Within DFT-HSE06, Ge<sub>2</sub>IrMnY (F222) is found to have a computed energy band gap of 0.0 eV.
Within DFT-PBEsol, CaZnHf2O6 (Imm2) is found to have a computed energy band gap of 3.3 eV.
Within HSE06+D3(BJ), AgAuCl4 (C2/c) is found to have a computed energy band gap of 2.0 eV.
AgCsF<sub>6</sub>Pb (P312) (constrained to the CsNaPbF<sub>6</sub> lattice) was studied in optB88-vdW, where its computed energy band gap equals 0.8 eV.
Within DFT (LDA), As<sub>2</sub>CsMg<sub>2</sub>Na (P4mm) is found to have a computed energy band gap of 0.8 eV.
Within GLLB-SC, Cl<sub>4</sub>CsGeRb (I4mm) (-1% uniaxial deformation along [110]) is found to have a computed energy band gap of 2.7 eV.
MgZn2O3 (P31m) was studied in SOGGA, where its computed energy band gap equals 1.4 eV. In experiments on MgZn2O3 (alloy, P63mc), the band gap is 3.99 eV (film, optical transmission).
Within HSE12s+SOC, WNbC2 (R3m) is found to have a computed energy band gap of 0.0 eV.
BrHIY (P6<sub>3</sub>mc) (+1% uniaxial deformation along [0001]) was studied in RS-DDH, where its computed energy band gap equals 4.6 eV.
ZrTaN2 (P-3m1) was studied in DFT (LDA), where its computed energy band gap equals 0.0 eV.
tin monoarsenide (SnAs) (C2/m) was studied in MS1, where its computed energy band gap equals 0.2 eV.
elemental sulfur (S) (Cmme) (at 1 GPa) was studied in HSE06+D3, where its computed energy band gap equals 1.7 eV. Experimentally, S (orthorhombic, Fddd) at ambient pressure has a band gap of 2.6 eV.